Simulation summary

DFT (PBE) predicts that Bi2TiAlO6 (#123) has a volume of 11.8 Å³ per atom.

PET-OMat-S (machine-learned potential) gives Ti4NbN5 (#87) (+3% biaxial strain in the (001) plane) a volume of 10.4 Å³ per atom.

DFT (r2SCAN) gives Ca2HfSnO6 (#25) (remark: doubtful) a hole mass (harmonic mean over directions) of 1.605 m_e.

PET-OMat-S (machine-learned potential) gives Sn3Si5 (#160) a volume of 25.9 Å³ per atom.

DFT (PBEsol) gives OsFeSb3As (#6) (+1.5% uniaxial strain along [010]) a lattice constant a of 5.713 Å, a lattice constant b of 3.166 Å, a lattice constant c of 6.426 Å, a density of 9.806 g/cm³, a mean distance to the nearest neighbour of 2.477 Å and a shortest distance from As to its first shell of neighbours of 2.377 Å.

DFT (PBEsol) gives Sc2InGaO6 (#146) a mean electron effective mass of 0.38 electron masses.

vdW-DF-cx predicts that LiLaPbP2 (Pmmm) (-0.75% biaxial strain in the (001) plane) (remark: doubtful) has an energy relative to the unstrained cell of 1.155 meV/atom.

PET-OMat-S+D3(BJ) (machine-learned potential) gives In3GaN4 (#215) (+1.5% biaxial strain in the (001) plane, other dimensions held) an energy relative to the unstrained cell of 5.869 meV/atom and a mean in-plane stress, positive in tension of 4.163 GPa.

HSE06@PBE gives wurtzite ZnTe a calculated band gap of 2.25 eV. Measurements on ZnTe (P63mc) find a band gap of 2.3 eV (nanostructure, micro-photoluminescence of single nanowires at room temperature).

PBEsol+D3(BJ) predicts that InAlN2 (#122) (+1.2% biaxial strain in the (001) plane) has a calculated smallest direct gap of 1.343 eV. In the lab, Al0.5In0.5N (alloy, wurtzite, P63mc) shows an optical gap of 2.56 eV (film, sputtered on sapphire, degenerate n-type 10^20-10^21 cm-3, Burstein-Moss shifted).

r2SCAN+D3(BJ) predicts that ZnCd3O4 (#215) has a calculated smallest direct gap of 0.185 eV. As measured, ZnCd3O4 (alloy, Fm-3m) has an optical gap of 2.8 eV.

PBE+D3(BJ) predicts that HfSSe (#156) (+0.5% biaxial strain in the (0001) plane) (remark: without LO-TO splitting) has a highest zone-center phonon frequency of 301 cm⁻¹.